Simulation summary

* Ca4Pt7Ga6 in No. 229, (100)-oriented surface: r²SCAN E_surf 1.25 J/m²
* L12 MnPt3 in No. 221, neutral missing Pt atom (VPt): r²SCAN vacancy-induced Δμ_tot -0.82 Bohr magnetons
* Cs2InAlF6 in No. 225: r2SCAN+rVV10 formation energy from the elements -3.21 eV atom⁻¹
* Cs2Rb2PdTe2Cl2 in Cmcm: DD-r2SCANH with spin-orbit coupling energy by which the lowest direct gap exceeds the band gap with the DD-r2SCANH functional 0.95 eV
* Mg3Ni4ScTi8O24 in No. 146: r²SCAN atomic volume 10.2 Å^3/atom
* CaNi35Zn44 in No. 2: r²SCAN modulus of rigidity (G) 43 GPa, modulus of elasticity 117 GPa
* LiCu2AsS4 in No. 82, (110)-oriented surface: r²SCAN (remark: may be polar) E_surf 0.48 J/m²
* YTiAl in No. 139: r²SCAN density ρ 3.98 g/cc, formation energy ΔEcp relative to the most competing phases 77 meV per atom, atomization energy per atom 4.41 eV atom⁻¹, N(EF) 0.83 per eV per atom
* HfS2 in No. 166: HSE06+D3 total magnetic moment per atom 0.00 Bohr magnetons per atom
* Ti9Ru15Ge8 in No. 38: r²SCAN atomic volume 13.9 Å^3/atom
* triclinic BiNbO4: HSE06 theoretical smallest direct gap 3.83 eV, theoretical fundamental gap including spin–orbit effects 3.66 eV; vs lab value: band gap 3.36 eV (powder, diffuse reflectance), optical gap 3.36 eV (at an unstated temperature, by diffuse reflectance, on a polycrystal)
* Be4Si3BC3N in No. 156: r²SCAN formation energy from the elements -0.37 eV atom⁻¹
* KBaNb5O9 in No. 99: r²SCAN modulus of rigidity (G) 112 GPa, modulus of elasticity 280 GPa
* Zr7Ni2As8 in Pm, (10-1) surface, no spin: r²SCAN E_surf 1.03 J/m²
* LaSn in Cmcm, (010) surface: r²SCAN E_surf 0.66 J/m²
* W2FeGe6 in Immm, dilute As solute: r²SCAN enthalpy of solution of As 0.28 eV, As dissolution enthalpy under solute-saturated conditions 0.44 eV, misfit volume of As 2.5 Å³, heat of solution at saturation minus that from the element 0.16 eV
* Sb2TeSe2 in No. 165: r2SCAN+D4 modulus of rigidity (G) 9 GPa, modulus of elasticity 25 GPa
* K2Ir8BeAl5Ge2 in I4/mmm: r²SCAN atomic volume 17.3 Å^3/atom
* LiSn4Se8 in F-43m: r²SCAN modulus of rigidity (G) 18 GPa, modulus of elasticity 46 GPa
* TlFe(CO3)(SeO3) in No. 146: r2SCAN+U+rVV10 atomic volume 14.8 Å^3/atom
* SiC in No. 173: HSEsol formation energy from the elements -0.27 eV atom⁻¹; vs lab value: SiC (β, cubic, F-43m): formation enthalpy -65.3 kJ/mol (298 K)
* AlSi2C2N in No. 36, H interstitial (H_i): r2SCAN+rVV10, against HSE06's band edges donor ionization energy 1.61 eV, acceptor charge transition level referenced to the VBM 2.44 eV, energy separation between the deepest defect level and the nearest band edge 1.61 eV, E_f(H_i⁺, EF = E_VBM) 0.39 eV
* BiNi2GaO6 in No. 146: HSE06 theoretical E_gap 2.22 eV
* MgInSbTe in No. 29: HSE06 theoretical E_gap 1.78 eV